crystal & space group & case & measured & method & volume [Å³ per atom] \\
\hline
rhombohedral Au2 Ga1 Pt1 Sc4 & R-3m, rhombohedral & - & - & HSE06 & 19.0 \\
rhombohedral cadmium indate & R3m, rhombohedral & - & CdIn2O4 (Fd-3m): volume = 13.75 Å³/atom (diffraction) & r²SCAN+D3(BJ) & 13.8 \\
tetragonal Co2 Hf1 In2 Ir2 Zr1 & P-4m2, tetragonal & - & - & r2SCAN & 16.4 \\
ScPtNS & P4/mmm & - & - & mBEEF & 14.2 \\
hexagonal Ca3 O3 Se4 Ta2 & P6$_{3}$, hexagonal & - & - & HSE12s & 20.2 \\
monoclinic Cd1 Ga6 Hf3 Hg2 & C2/m, monoclinic & at 12 GPa & - & PET-MAD-S 1.6 (machine-learned potential) & 16.3 \\
In3Al2N4Sb & R3m & - & - & SevenNet-l3i5 (machine-learned potential) & 16.8 \\
monoclinic C$_{6}$H$_{2}$F$_{4}$O$_{2}$ & P2$_{1}$/c, monoclinic & - & - & PET-MAD-S 1.6+D3(BJ) (machine-learned potential) & 10.5 \\